Simulation summary

We ran SevenNet-0 (machine-learned potential) on orthorhombic Sr<sub>2</sub>Zr<sub>2</sub>O<sub>3</sub>Se<sub>3</sub> in Pmmm (remark: without LO-TO splitting) and found that its highest zone-center phonon is 804 cm⁻¹.

When 1T-SnSe2 in P-3m1 (at 2 GPa) is calculated with PBE+D3(BJ) (remark: without LO-TO splitting), the highest zone-center phonon is 244 cm⁻¹.

We ran MACE-MPA-0 (machine-learned potential) on orthorhombic Ca<sub>3</sub>ZnO<sub>4</sub> in Imm2 (remark: without LO-TO splitting) and found that its highest zone-center phonon is 465 cm⁻¹.

When hexagonal ordered Ta<sub>0.5</sub>Nb<sub>0.5</sub>Co<sub>2</sub> in P-6m2 is calculated with PET-OMat-S (machine-learned potential) (remark: without LO-TO splitting), the highest zone-center phonon is 357 cm⁻¹.

When ferroselite (FeSe<sub>2</sub>) is calculated with LDA (remark: doubtful; without LO-TO splitting), the highest zone-center phonon is 334 cm⁻¹.

When WSi2 (I4/mmm) is measured, the highest zone-centre phonon is 450 cm⁻¹ (film, Raman scattering). When hexagonal WSi<sub>2</sub> in P6<sub>2</sub>22 is calculated with PBE (remark: without LO-TO splitting), the highest zone-center phonon is 408 cm⁻¹.

When tetragonal ZrNbCN in P4/mmm is calculated with PBEsol (remark: without LO-TO splitting), the highest zone-center phonon is 600 cm⁻¹.

When tetragonal Hf<sub>2</sub>ZrTiO<sub>8</sub> in P-42m (-1.5% biaxial strain in the (001) plane) is calculated with PET-OMat-S (machine-learned potential) (remark: without LO-TO splitting), the highest zone-center phonon is 735 cm⁻¹.

When trigonal Zn<sub>4</sub>SSe<sub>2</sub>Te in P3m1 is calculated with PET-OMat-S (machine-learned potential) (remark: without LO-TO splitting), the highest zone-center phonon is 295 cm⁻¹.

We ran MACE-MPA-0 (machine-learned potential) on monoclinic Nb<sub>2</sub>TiRe in P2/m (remark: without LO-TO splitting) and found that its highest zone-center phonon is 249 cm⁻¹.

We ran revPBE+D3(BJ) on trigonal ZnSiN<sub>2</sub> in P3m1 (remark: without LO-TO splitting) and found that its highest zone-center phonon is 1029 cm⁻¹.

When LiBaAs in P-6m2 (+2.4% biaxial strain in the (0001) plane, other dimensions held) is calculated with RPBE (remark: without LO-TO splitting), the highest zone-center phonon is 301 cm⁻¹.

When a 2D form of GeS<sub>2</sub> (+1.6% biaxial strain in its plane) is calculated with PBEsol (remark: without LO-TO splitting), the highest zone-center phonon is 454 cm⁻¹.

We ran MACE-MPA-0 (machine-learned potential) on monoclinic Zr<sub>3</sub>Si<sub>3</sub>N<sub>8</sub> in C2 (remark: without LO-TO splitting) and found that its highest zone-center phonon is 761 cm⁻¹.

We ran PBE on orthorhombic K<sub>2</sub>Ag<sub>2</sub>GeSe<sub>4</sub> in Fddd (remark: without LO-TO splitting) and found that its highest zone-center phonon is 269 cm⁻¹.

We ran PET-OMat-S (machine-learned potential) on cubic HgAg<sub>6</sub>Cl<sub>8</sub> in Fm-3m (remark: without LO-TO splitting) and found that its highest zone-center phonon is 201 cm⁻¹.